First-principles data

## magnesium dioxide (space group Pa-3, no. 205)
PET-OMAD-S (machine-learned potential) results
average volume per atom: 9.5 Å³/atom

## Hg4Mg2Se5S (space group Cm, no. 8)
DFT (r2SCAN) results
average volume per atom: 27.7 Å³/atom

## SnHf2S3Te3 (space group P3m1, no. 156)
vdW-DF3-opt2 results
average volume per atom: 26.2 Å³/atom

## In2ZnLi2Se4S (space group Cm, no. 8)
DFT (r2SCAN) results
average volume per atom: 24.8 Å³/atom

## α-cristobalite GeO2 (space group P41212)
hybrid DFT (HSE06) results
average volume per atom: 15.6 Å³/atom
measured: GeO2 (P42/mnm): volume 9.20 Å³/atom (diffraction)

## Zr2HfS4Se2 (space group Cm, no. 8)
rVV10 results
average volume per atom: 24.0 Å³/atom

## Nb (space group Pm-3n)
GFN1-xTB (tight binding) results
average volume per atom: 20.1 Å³/atom
measured: Nb (Im-3m): volume 18.56 Å³/atom (diffraction)

## CdZn2MgS2Se2 (space group Pm, no. 6)
r2SCAN50+SOC results
average volume per atom: 23.1 Å³/atom

## Pt3Ag (space group I4/mmm)
WC results
average volume per atom: 15.5 Å³/atom
measured: Pt3Ag (Pm-3m): volume 14.83 Å³/atom (diffraction)

## intermetallic NiCuAl (space group Cmcm, no. 63)
hybrid DFT (HSE06) results
average volume per atom: 11.8 Å³/atom

## Sn4PbS2Se3 (space group Imm2), at 1 GPa
PET-OMat-S (machine-learned potential) results
average volume per atom: 26.6 Å³/atom

## ScAlN2 (scandium aluminum nitride) (space group P4/mmm, no. 123), +2.4% (001) biaxial strain
DFT (r2SCAN) results
average volume per atom: 10.4 Å³/atom

## Ca2BiSb2 (calcium bismuth antimonide) (space group Immm, no. 71)
DFT (r2SCAN) results
average volume per atom: 30.5 Å³/atom

## HfZr3CN3 (space group P4mm, no. 99)
DFT (r2SCAN) results
average volume per atom: 12.2 Å³/atom

## Mo2SnPb3 (space group Fmm2)
hybrid DFT (HSE06) results
average volume per atom: 21.8 Å³/atom

## GaHgCdCsSe4 (space group C2, no. 5)
SCAN+rVV10 results
average volume per atom: 30.7 Å³/atom

## Mg2ScSn (space group P4/mmm)
DFT (LDA) results
average volume per atom: 20.4 Å³/atom

## LaLu2Zn (space group P4mm)
HSE03+SOC results
average volume per atom: 28.5 Å³/atom

## triiodoborane (space group P63/m, no. 176), external pressure of 2 GPa
HSE06+D3 results
average volume per atom: 33.9 Å³/atom
measured: BI3 (P63/m) at ambient pressure: volume 38.96 Å³/atom (diffraction)

## Al2C (aluminum carbide) (space group P-3m1, no. 164)
DFT (LDA) results
average volume per atom: 13.6 Å³/atom

## MgHg3Se4 (magnesium mercury selenide) (space group P-43m, no. 215)
DFT (LDA) results
average volume per atom: 27.3 Å³/atom

## AlB5N6 (space group R3)
DFT (PBEsol) results
average volume per atom: 6.6 Å³/atom

## Cd3SnSe4 (space group I-42m)
r2SCAN0 results
average volume per atom: 30.7 Å³/atom

## LiBeAs (lithium beryllium arsenide) (space group P63/mmc, no. 194)
PET-OMat-S (machine-learned potential) results
average volume per atom: 13.1 Å³/atom
measured: LiBeAs (P4/nmm): volume 14.57 Å³/atom (diffraction)